crystal, space group, system, method, remark, result, observed
AsGaPTl, "Pmm2, No. 25", -, MACE-MPA-0 (machine-learned potential), -, GH 20.83 GPa; Young's modulus (Voigt–Reuss–Hill average) 55.86 GPa; Poisson's ratio νH in the Hill approximation 0.341; aggregate compressional wave velocity VP 3.744 km/s; transverse sound velocity vt of the polycrystalline aggregate 1.841 km/s; Debye temperature from elastic constants 208.6 K, -
HfMoO₅, "Pm, No. 6", -, DFT-PBEsol, -, calculated Eg (direct) 0.827 eV, -
Mg3CdZn2Te6, P3m1, -, HSE06@PBE, -, calculated Eg (direct) 1.959 eV, -
F₂Ge, "P2₁2₁2₁, No. 19", under uniaxial strain of +1.5% in the [001] direction, rev-vdW-DF2, -, atomic volume 15.9 Å³/atom, unstrained F2Ge (P212121): volume = 16.73 Å³/atom (diffraction)
CdO₆Sn₂Zn, "R3, No. 146", under uniaxial strain of +0.75% in the [0001] direction, DFT-PBEsol, -, direction-averaged hole mass mh (harmonic mean) 2.410 m_0; energy relative to the unstrained structure 0.252 meV per atom; tension-positive uniaxial stress 1.067 GPa, -
Pb2SnTiO6, P4mm, -, SevenNet-l3i5 (machine-learned potential), doubtful: the cell is unstable against strain in DFT, GH 47.32 GPa; Young's modulus (Voigt–Reuss–Hill average) 122.2 GPa; single-crystal elastic constant C11 235.4 GPa; single-crystal elastic constant C12 71.12 GPa; single-crystal elastic constant C13 73.72 GPa; single-crystal elastic constant C33 86.27 GPa, -
C₅Ti₈, "R3̄m, No. 166", "biaxial ε∥ = +0.5%, (0001) plane", GFN1-xTB (tight binding), -, energy relative to the unstrained structure 0.714 meV per atom; average in-plane stress (tensile positive) 1.727 GPa, -
AsNi₂PS₂, "P2₁, No. 4", "biaxial ε∥ = +1%, (001) plane", DFT-PBE, -, mean density of states in a window of roughly ±0.4 eV centred on EF 0.512 states/eV per atom; energy relative to the unstrained structure 2.027 meV per atom; average in-plane stress (tensile positive) 2.197 GPa, -
AgCuIn, "R3m, No. 160", -, DFT-PBE, doubtful, mean density of states in a window of roughly ±0.2 eV centred on EF 0.313 states/eV per atom, -
AgCl, P63mc, -, PBE+D3(BJ), doubtful: it includes the strain energy of another functional's geometry, ΔE relative to the B1 phase 52.57 meV per atom, -
Li₂O₅Si₂, "Ccc2, No. 37", -, DFT-PBE, doubtful, direction-averaged hole mass mh (harmonic mean) 3.865 m_0, -
CN₂NbRu₂, "Pm, No. 6", -, DFT-PBEsol, -, formation energy from the elements -0.01 eV/atom, -
AlLuO₃, "P6₃/mmc, No. 194", -, r2SCAN+rVV10, -, calculated band gap 4.12 eV, -
MoN₂Nb, "P6₃/mmc, No. 194", "+3% (0001) biaxial strain, out-of-plane dimension fixed", DFT-PBE, -, average nearest-neighbor distance ⟨dNN⟩ 2.219 angstrom; minimum first-shell distance around N 2.192 angstrom; longest N bond length in the first coordination shell 2.301 angstrom, -
InGaSe2, P63mc, -, PET-OMat-S+D3(BJ) (machine-learned potential), -, compression modulus 30 GPa, -
CeO₃Sr, "P3m1, No. 156", -, DFT-PBEsol, -, direction-averaged hole mass mh (harmonic mean) 2.732 m_0, -